{"formula": "TmCr2Fe10", "sg": "Immm", "xc": "PBE", "lattice parameter a [Å]": 4.657, "lattice parameter b [Å]": 8.306, "unit-cell edge length c [Å]": 8.397}
{"formula": "tetragonal Cd3SiO5", "sg": "P4/nmm", "case": "+1% (001) biaxial strain", "xc": "PBEsol", "lattice parameter a [Å]": 6.885, "unit-cell edge length c [Å]": 4.956, "density [g/cc]": 6.296, "mean nearest-neighbor separation [Å]": 1.903, "minimum first-shell distance around Cd [Å]": 2.145, "longest Cd bond length in the first coordination shell [Å]": 2.488, "observed": "unstrained Cd3SiO5 (P4/nmm): a = 6.835, c = 4.954 Å (X-ray diffraction)"}
{"formula": "orthorhombic MoWO6", "sg": "Amm2", "case": "+0.8% (001) biaxial strain", "xc": "PBEsol", "lattice parameter a [Å]": 7.451, "lattice parameter b [Å]": 5.531, "unit-cell edge length c [Å]": 5.475, "density [g/cc]": 5.532, "mean nearest-neighbor separation [Å]": 1.794, "minimum first-shell distance around Mo [Å]": 1.738}
{"formula": "hexagonal Ru9Pt", "sg": "P-6m2", "case": "pressure: 1.5 GPa", "xc": "r2SCAN", "lattice parameter a [Å]": 2.707, "unit-cell edge length c [Å]": 21.46, "density [g/cc]": 13.47, "mean nearest-neighbor separation [Å]": 2.623, "minimum first-shell distance around Ru [Å]": 2.588, "longest Ru bond length in the first coordination shell [Å]": 2.771}
{"formula": "trigonal CoNi2Si6", "sg": "P-3m1", "case": "-0.75% (0001) biaxial strain", "xc": "PBE", "lattice parameter a [Å]": 3.792, "unit-cell edge length c [Å]": 9.373, "density [g/cc]": 4.907, "mean nearest-neighbor separation [Å]": 2.307, "minimum first-shell distance around Co [Å]": 2.287, "longest Co bond length in the first coordination shell [Å]": 2.311}
{"formula": "orthorhombic Mn2HgGe", "sg": "Pmmm", "xc": "PBE", "lattice parameter a [Å]": 2.885, "lattice parameter b [Å]": 3.417, "unit-cell edge length c [Å]": 6.413, "density [g/cc]": 10.06, "mean nearest-neighbor separation [Å]": 2.680}
{"formula": "orthorhombic Sr2InVO5", "sg": "Ima2", "xc": "PBE+U", "lattice parameter a [Å]": 15.54, "lattice parameter b [Å]": 6.118, "unit-cell edge length c [Å]": 5.854}
{"formula": "rhombohedral InGaPAs", "sg": "R3m", "case": "+1% (0001) biaxial strain", "xc": "PBE", "lattice parameter a [Å]": 4.183, "unit-cell edge length c [Å]": 20.18, "density [g/cc]": 4.733, "mean nearest-neighbor separation [Å]": 2.470, "minimum first-shell distance around Ga [Å]": 2.384, "longest Ga bond length in the first coordination shell [Å]": 2.541}
{"formula": "monoclinic BiSeS", "sg": "C2/m", "xc": "PBE+D3(BJ)", "lattice parameter a [Å]": 16.22, "lattice parameter b [Å]": 4.072, "unit-cell edge length c [Å]": 11.37, "density [g/cc]": 7.126, "mean nearest-neighbor separation [Å]": 2.554, "β angle of the conventional unit cell [deg]": 127.4}
{"formula": "rutile SnO2", "sg": "P42/mnm", "case": "+1.5% uniaxial strain along [001]", "xc": "PBEsol", "lattice parameter a [Å]": 4.743, "unit-cell edge length c [Å]": 3.260, "density [g/cc]": 6.824, "mean nearest-neighbor separation [Å]": 2.058, "minimum first-shell distance around Sn [Å]": 2.058, "longest Sn bond length in the first coordination shell [Å]": 2.083, "observed": "unstrained SnO2 (P42/mnm): a = 4.74 Å; unstrained SnO2 (cassiterite, P42/mnm): density = 7.02 g/cm³"}
{"formula": "monoclinic ScTaBi2Cl2", "sg": "P2/m", "xc": "PBE+D3(BJ)", "lattice parameter a [Å]": 6.454, "lattice parameter b [Å]": 3.207, "unit-cell edge length c [Å]": 6.990, "density [g/cc]": 8.206, "mean nearest-neighbor separation [Å]": 2.661, "β angle of the conventional unit cell [deg]": 90.75}
{"formula": "monoclinic CuSbBr4", "sg": "P2/m", "case": "pressure: 1 GPa", "xc": "LDA", "lattice parameter a [Å]": 6.092, "lattice parameter b [Å]": 3.822, "unit-cell edge length c [Å]": 6.562, "density [g/cc]": 5.494, "mean nearest-neighbor separation [Å]": 2.589}
{"formula": "trigonal GaAl2AsSb2", "sg": "P3m1", "xc": "PBE", "lattice parameter a [Å]": 4.288, "unit-cell edge length c [Å]": 10.50, "density [g/cc]": 4.390, "mean nearest-neighbor separation [Å]": 2.587}
{"formula": "NbSTe", "sg": "P-6m2", "xc": "r2SCAN+D3(BJ)", "lattice parameter a [Å]": 3.463, "unit-cell edge length c [Å]": 13.14, "density [g/cc]": 6.148, "mean nearest-neighbor separation [Å]": 2.639, "minimum first-shell distance around Nb [Å]": 2.504, "longest Nb bond length in the first coordination shell [Å]": 2.775}
{"formula": "2H-ScCuO2", "sg": "P63/mmc", "xc": "PBE", "lattice parameter a [Å]": 3.249, "unit-cell edge length c [Å]": 11.46, "density [g/cc]": 4.452, "mean nearest-neighbor separation [Å]": 1.917, "observed": "a = 3.223, c = 11.413 Å"}
{"formula": "cubic Na3MnIn2", "sg": "Fd-3m", "xc": "PBE", "lattice parameter a [Å]": 13.63}
{"formula": "In7GaAs8", "sg": "Pm", "case": "-2.25% biaxial strain in the (001) plane", "xc": "LDA", "lattice parameter a [Å]": 7.164, "lattice parameter b [Å]": 4.137, "unit-cell edge length c [Å]": 14.23, "density [g/cc]": 5.882, "mean nearest-neighbor separation [Å]": 2.539, "minimum first-shell distance around In [Å]": 2.562}
{"formula": "tetragonal Pd2NiGe2Si", "sg": "P-4m2", "case": "-3.6% (001) biaxial strain", "xc": "PBEsol", "lattice parameter a [Å]": 3.226, "unit-cell edge length c [Å]": 8.075, "density [g/cc]": 8.792, "mean nearest-neighbor separation [Å]": 2.443, "minimum first-shell distance around Ge [Å]": 2.524, "longest Ge bond length in the first coordination shell [Å]": 2.885}
{"formula": "monoclinic GeSSe", "sg": "C2", "xc": "PBEsol", "lattice parameter a [Å]": 8.033, "lattice parameter b [Å]": 9.327, "unit-cell edge length c [Å]": 5.583, "density [g/cc]": 4.053, "mean nearest-neighbor separation [Å]": 2.287, "observed": "GeSSe (α): density = 4 g/cm³"}
{"formula": "monoclinic SiGe", "sg": "C2/c", "xc": "r2SCAN", "lattice parameter a [Å]": 7.845, "lattice parameter b [Å]": 7.845, "unit-cell edge length c [Å]": 6.790, "density [g/cc]": 3.920, "mean nearest-neighbor separation [Å]": 2.378, "β angle of the conventional unit cell [deg]": 125.2}
{"formula": "MnFeTe2", "sg": "P-3m1", "case": "+1% biaxial strain in the (0001) plane", "xc": "PBEsol", "lattice parameter a [Å]": 4.111, "unit-cell edge length c [Å]": 5.173, "density [g/cc]": 8.028, "mean nearest-neighbor separation [Å]": 2.616, "minimum first-shell distance around Mn [Å]": 2.586, "longest Mn bond length in the first coordination shell [Å]": 2.765}
{"formula": "Ir", "xc": "PBEsol", "lattice parameter a [Å]": 3.829, "density [g/cc]": 22.73, "mean nearest-neighbor separation [Å]": 2.708, "shortest interatomic distance involving Ir [Å]": 2.708, "observed": "a = 3.84 Å (fcc, 298 K), density = 22.6 g/cm³ (300 K)"}
{"formula": "tetragonal HfNb3S8", "sg": "P4/mmm", "case": "pressure: 5 GPa", "xc": "PBEsol", "lattice parameter a [Å]": 4.210, "unit-cell edge length c [Å]": 11.82, "density [g/cc]": 5.656, "mean nearest-neighbor separation [Å]": 2.562, "average of the 8 shortest interatomic distances from the Nb site [Å]": 2.561}
{"formula": "monoclinic TaNb2VC2", "sg": "Cm", "case": "uniaxial strain ∥ [100]: +1.2%", "xc": "r2SCAN", "lattice parameter a [Å]": 11.17, "lattice parameter b [Å]": 3.072, "unit-cell edge length c [Å]": 5.308, "density [g/cc]": 9.169, "mean nearest-neighbor separation [Å]": 2.124, "minimum first-shell distance around Ta [Å]": 2.152}
{"formula": "orthorhombic RuNi3Si8", "sg": "Cmmm", "case": "+1% (001) biaxial strain", "xc": "PBEsol", "lattice parameter a [Å]": 7.816, "lattice parameter b [Å]": 10.97, "unit-cell edge length c [Å]": 3.805, "density [g/cc]": 5.107, "mean nearest-neighbor separation [Å]": 2.350, "minimum first-shell distance around Ru [Å]": 2.392}
{"formula": "CuAu-ordered Ga2PAs", "xc": "PBE", "lattice parameter a [Å]": 3.976, "unit-cell edge length c [Å]": 5.627, "density [g/cc]": 4.580, "mean nearest-neighbor separation [Å]": 2.421, "minimum first-shell distance around Ga [Å]": 2.406, "longest Ga bond length in the first coordination shell [Å]": 2.466}
{"formula": "monoclinic W4Se3Te5", "sg": "Pm", "case": "+0.5% (001) biaxial strain", "xc": "r2SCAN+D3(BJ)", "lattice parameter a [Å]": 6.158, "lattice parameter b [Å]": 3.442, "unit-cell edge length c [Å]": 13.74, "density [g/cc]": 9.182, "mean nearest-neighbor separation [Å]": 2.656, "minimum first-shell distance around W [Å]": 2.530}
{"formula": "Pb8Se7Te", "sg": "C2/m", "case": "-1% biaxial strain in the (100) plane", "xc": "r2SCAN", "lattice parameter a [Å]": 15.37, "lattice parameter b [Å]": 8.710, "unit-cell edge length c [Å]": 7.550, "density [g/cc]": 8.131, "mean nearest-neighbor separation [Å]": 3.083, "minimum first-shell distance around Te [Å]": 3.185}
{"formula": "monoclinic Y2Sc2AlIn3N8", "sg": "P2", "case": "uniaxial strain ∥ [001]: -0.75%", "xc": "PBE", "lattice parameter a [Å]": 5.659, "lattice parameter b [Å]": 6.655, "unit-cell edge length c [Å]": 5.639, "density [g/cc]": 6.191, "mean nearest-neighbor separation [Å]": 2.231, "minimum first-shell distance around Sc [Å]": 2.213}
{"formula": "hexagonal SnZnSe2", "sg": "P-6m2", "xc": "rev-vdW-DF2", "lattice parameter a [Å]": 4.008, "unit-cell edge length c [Å]": 17.89, "density [g/cc]": 4.563, "mean nearest-neighbor separation [Å]": 2.563}
{"formula": "ZrSi2O6", "sg": "C222", "case": "-2% uniaxial strain along [010]", "xc": "PBEsol", "lattice parameter a [Å]": 5.201, "lattice parameter b [Å]": 9.721, "unit-cell edge length c [Å]": 6.079, "density [g/cc]": 2.630, "mean nearest-neighbor separation [Å]": 1.658, "minimum first-shell distance around Zr [Å]": 1.945}
{"formula": "CaFeAlO4", "sg": "Ccc2", "xc": "PBE+U", "lattice parameter a [Å]": 8.220, "lattice parameter b [Å]": 16.72, "unit-cell edge length c [Å]": 6.170}